Computed values

Sc5In2Te2 (Cmce); DFT (r2SCAN); volume 24.1 Å^3/atom
BaAu(HF2)F4 (P-1); DFT (r2SCAN); volume 15.0 Å^3/atom
SrIrZnSn2 (P4/nmm); DFT (r2SCAN); volume 23.4 Å^3/atom
BiNbO4 (C2); DFT (r2SCAN); volume 15.5 Å^3/atom; vs lab value: BiNbO4 (P-1): volume 13.55 Å³/atom (diffraction)
C20H14F4N4O2 (P-1); r2SCAN+rVV10; volume 9.2 Å^3/atom; vs lab value: volume 9.51 Å³/atom (291 K, diffraction)
TiIn (Pnma); DFT (r2SCAN); volume 19.6 Å^3/atom
Ca6PtAu (Amm2); DFT (r2SCAN); volume 31.9 Å^3/atom
Y2RuGe (P21/m); DFT (r2SCAN); volume 22.3 Å^3/atom
WMnFe4 (F-43m); DFT (r2SCAN); volume 12.6 Å^3/atom
MgIr4 (I4/m); DFT (r2SCAN); volume 14.4 Å^3/atom
LaCuNb2O7Cl (Pbam); DFT (r2SCAN); volume 14.8 Å^3/atom
CaCu2F6 (C2/m); r2SCAN+U; volume 13.4 Å^3/atom
LaYNi2Si4 (Amm2); DFT (r2SCAN); volume 17.1 Å^3/atom
RbNiRhBr6 (P312); r2SCAN+U+rVV10; volume 31.1 Å^3/atom
Li3Ce3InS8 (R-3m); DFT (r2SCAN); volume 22.8 Å^3/atom
Lu5Re2C7 (Cmmm); DFT (r2SCAN); volume 13.3 Å^3/atom